{"formula": "LaCdSi", "sg": "I4_1md, no. 109", "case": "in the unit cell of LaAgSi", "xc": "r²SCAN", "mean nearest-neighbour (NN) spacing [Å]": 2.782, "average nearest-neighbor distance at the 3-coordinate Cd site [Å]": 2.524}
{"formula": "RbTlHfF6", "sg": "P312", "case": "on the lattice of CsTlHfF6", "xc": "HSEsol", "calculated band-gap energy [eV]": 6.33}
{"formula": "Si3CGe2", "sg": "I-4m2, no. 119", "xc": "LDA", "density of states N(E) averaged over approximately EF ± 0.2 eV [states/eV per atom]": 0.080}
{"formula": "HfNbRuZn", "sg": "I4/mmm, no. 139", "case": "strained +2.25% in shear between [001] and [110]", "xc": "MACE-MPA-0 (machine-learned potential)", "remark": "doubtful: it relaxed to a cell whose proportions differ from the given one's by over 8%", "elastic strain energy [meV atom⁻¹]": 1.111, "shear stress τ [GPa]": 0.996}
{"formula": "delta′-NbN", "case": "+0.8% uniaxial deformation along [0001]", "xc": "HSE12", "atomic volume [Å³/atom]": 10.5, "experiment": "unstrained NbN (P63/mmc): volume 10.55 Å³/atom (diffraction)"}
{"formula": "BaSe2S", "sg": "P-42_1m, no. 113", "case": "-3% uniaxial deformation along [100]", "xc": "PET-OMat-S (machine-learned potential)", "atomic volume [Å³/atom]": 28.9}
{"formula": "ordered Mg0.25Cd0.75Te", "sg": "P3m1, no. 156", "xc": "B3PW91", "atomic volume [Å³/atom]": 35.2}
{"formula": "Co2MnNiB2", "sg": "Fmm2, no. 42", "xc": "optB86b-vdW", "density of states N(E) averaged over approximately EF ± 0.2 eV [states/eV per atom]": 0.965, "spin polarization near the Fermi level [%]": -39.00, "largest on-site spin moment [μB]": 2.632}
{"formula": "FePt2Ni", "sg": "P4/mmm, no. 123", "case": "biaxial ε∥ = +1%, (001) plane", "xc": "PET-OMat-S (machine-learned potential)", "elastic strain energy [meV atom⁻¹]": 1.934, "direction-averaged in-plane stress σip (positive for tension) [GPa]": 2.255}
{"formula": "SrCuSi", "sg": "P6_3/mmc, no. 194", "xc": "BEEF-vdW", "atomic volume [Å³/atom]": 23.2}
{"formula": "Ni2Ta4S7O5", "sg": "Amm2, no. 38", "xc": "MACE-MPA-0 (machine-learned potential)", "atomic volume [Å³/atom]": 20.1}
{"formula": "AlB4P4Sb", "sg": "Imm2, no. 44", "xc": "PBEsol", "polycrystalline transverse sound velocity [km/s]": 5.090, "elastic-constant Debye temperature TD [K]": 689.3}
{"formula": "TiRhPdAg", "sg": "Pmmm", "xc": "PBEsol", "formation energy per atom [eV/atom]": -0.44}
{"formula": "rhombohedral graphite (C)", "sg": "R-3m", "xc": "LDA", "lowest Γ-point phonon frequency excluding acoustic modes (imaginary reported as negative) [cm⁻¹]": 880.8}
{"formula": "LiCaRuGa3", "sg": "R3m", "case": "+1.5% biaxial strain in the (0001) plane", "xc": "r2SCAN+SOC", "atomic volume [Å³/atom]": 17.9}
{"formula": "Na2InLaIBr5", "sg": "P1, no. 1", "xc": "r2SCANh", "calculated direct band gap [eV]": 4.079}